Calculated properties

Q: What does DFT-PBE give for HfGeO4 (P-421m)?
A: The mean electron effective mass is 0.43 m_e.

Task: estimate the PET-OMat-S (machine-learned potential) result for the Mn-Co-Pt compound MnCo6Pt (P4/mmm) (+2% strain along the [110] axis, no transverse cell relaxation).
Answer: energy relative to the unstrained cell 3.461 meV/atom and uniaxial stress, positive in tension 4.699 GPa

Q: What does GFN1-xTB (tight binding) give for a freestanding sheet of ordered Mo0.5W0.5S2 (in-plane uniaxial ε = +1.5%, ⊥ shortest lattice translation)?
A: The computed band gap is 1.57 eV.

Task: estimate the PBE0@PBE result for a freestanding sheet of ordered Sb2Se2.5S0.5 (ΔL/L_0 = +1.6% along the in-plane direction orthogonal to a shortest lattice vector, other dimensions clamped).
Answer: computed band gap 2.12 eV

Q: What does DFT (LDA) give for magnesium cadmium mercury selenide (Mg2CdHg2Se5) (I-4m2) (in the unit cell of Mg2CdHg2S5)?
A: The hole mass (harmonic mean over directions) is 0.195 m_e.

Task: estimate the DFT-PBE result for InBAl2N4 (P3m1).
Answer: volume 10.7 Å³/atom

Q: What does PET-OMAD-S (machine-learned potential) give for the Ba-Sr-Pd-Bi compound BaSrPd4Bi4 (C2/m)?
A: The bulk modulus is 61 GPa.

Q: What does DFT-HSE06 give for barium strontium hafnium oxide (BaSrHf2O6) (Amm2)?
A: The computed band gap is 4.42 eV.

Task: estimate the HSE06@PBE result for a freestanding sheet of Bi1 Ge1 S4 Sb1 (in-plane strain: +1%, biaxial).
Answer: computed smallest direct gap 1.352 eV

Task: estimate the DFT-r2SCAN result for yttrium lutetium oxide (YLuO3) (P3m1) ((0001) plane strained biaxially by -3%, remaining dimensions unchanged).
Answer: computed smallest direct gap 5.122 eV

Task: estimate the rigid-ion Morse (force field) result for barium zirconium titanium oxide (Ba2ZrTiO6) (P4mm) (-1% (110) biaxial strain) (remark: doubtful).
Answer: lowest optical phonon at the zone centre (negative if imaginary) 108.2 cm⁻¹

Q: What does DFT-PBE give for ordered In1.5Ga0.5O3 (R3) (+2% (0001) biaxial strain) (remark: doubtful)?
A: The energy relative to the unstrained cell is 9.362 meV/atom.

Task: estimate the GFN1-xTB (tight binding) result for B2PN (P-4m2) (-1.6% biaxial strain in the (001) plane).
Answer: volume 8.7 Å³/atom

As measured, unstrained ZrO2 (baddeleyite, P21/c) has a density of 5.89 g/cm³.
Q: What does DFT-PBEsol give for rutile-type ZrO2 (P42/mnm) (-1% biaxial strain in the (001) plane)?
A: The lattice constant a is 4.805 Å, the lattice constant c is 3.265 Å, the density is 5.428 g/cm³, the mean distance to the nearest neighbour is 2.080 Å, the shortest distance from O to its first shell of neighbours is 2.080 Å and the longest distance from O to its first shell of neighbours is 2.098 Å.

Task: estimate the LCBOP (force field) result for a freestanding sheet of C (in-plane uniaxial ε = -2%, ⊥ shortest lattice translation).
Answer: lowest optical phonon at the zone centre (negative if imaginary) 814.5 cm⁻¹

Q: What does DFT-HSE06 give for Sn2GeSi3N8 (Pm)?
A: The computed smallest direct gap is 3.371 eV.

In the lab, Mn3Ga (I4/mmm) shows an ordered moment of 3 μB (powder, for Mn, neutron diffraction).
Q: What does DFT-r2SCAN give for D022 Mn3Ga (I4/mmm)?
A: The density of states within about 0.2 eV of the Fermi level is 0.544 states/eV per atom, the mean Fermi velocity is 3.542 10⁵ m/s, the spin polarisation near the Fermi level is -59.76 % and the largest spin moment on one atom is 3.379 μB.

Q: What does PET-MAD-S 1.6 (machine-learned potential) give for tantalum lead sulfide (TaPbS2) (P6_3/mmc) (-0.8% (0001) biaxial strain)?
A: The energy relative to the unstrained cell is 1.654 meV/atom and the mean in-plane stress, positive in tension is -1.516 GPa.

Q: What does DFT-PBEsol give for In2Ga2SbAs3 (Pm)?
A: The density is 5.544 g/cm³, the mean distance to the nearest neighbour is 2.523 Å, the lattice constant a is 6.935 Å, the lattice constant b is 4.221 Å, the lattice constant c is 7.322 Å and the β of the conventional cell is 90.19 °.

Task: estimate the DFT-PBEsol result for rhombohedral Al4C3 (R-3m) ((0001) plane strained biaxially by +3%, remaining dimensions unchanged).
Answer: mean distance to the nearest neighbour 1.995 Å, shortest distance from Al to its first shell of neighbours 1.930 Å and longest distance from Al to its first shell of neighbours 2.222 Å

Q: What does DFT-PBE give for a freestanding sheet of S5 Se1 Ta1 W2 (remark: doubtful)?
A: The work function is 5.71 eV.

Task: estimate the PET-MAD-S 1.6 (machine-learned potential) result for Si5GeP8 (Cc).
Answer: volume 20.9 Å³/atom

Task: estimate the revPBE result for C2 La6 Si1 Zn1 (P4/mmm).
Answer: density of states within about 0.2 eV of the Fermi level 0.962 states/eV per atom

Q: What does rVV10 give for a freestanding sheet of Mo1 Se1 Te1 (in the unit cell of HfSeTe) (remark: doubtful)?
A: The work function is 5.14 eV.

Task: estimate the PET-OMat-S (machine-learned potential) result for MnCo3 (P4/mmm).
Answer: bulk modulus 148 GPa

Q: What does DFT (LDA) give for Al1 As3 Ga4 P2 (R3m) (-0.5% (0001) biaxial strain)?
A: The hole mass (harmonic mean over directions) is 0.159 m_e, the energy relative to the unstrained cell is 0.661 meV/atom and the mean in-plane stress, positive in tension is -0.920 GPa.

Task: estimate the DFT-PBEsol result for a freestanding sheet of Mo1 S1 Se1 (remark: doubtful).
Answer: ionization energy 6.04 eV

In experiments on TaVO5 (Pnma), the volume is 16.19 Å³/atom (diffraction).
Q: What does DFT-PBEsol give for TaVO5 (Cmmm)?
A: The volume is 17.1 Å³/atom.

Experiment gives Br6 Eu4 O1 (P63mc) a = 9.82 Å (X-ray diffraction).
Task: estimate the PBE+U result for Br6 Eu4 O1 (P6_3mc).
Answer: lattice constant a 9.962 Å and lattice constant c 7.624 Å

Q: What does PET-MAD-S 1.6 (machine-learned potential) give for BaSrO2 (R-3m) (+2.25% shear strain between [0001] and [11-20])?
A: The energy relative to the unstrained cell is 1.620 meV/atom and the shear stress is 1.181 GPa.

Q: What does DFT-PBEsol give for sodium indium chloride (NaInCl4) (R-3m)?
A: The computed smallest direct gap is 2.365 eV.

Q: What does DFT-r2SCAN give for titanium tungsten aluminum carbide (Ti2W2AlC3) (P3m1) (+1.5% (0001) biaxial strain)?
A: The density of states within about 0.4 eV of the Fermi level is 0.285 states/eV per atom, the energy relative to the unstrained cell is 8.011 meV/atom and the mean in-plane stress, positive in tension is 7.067 GPa.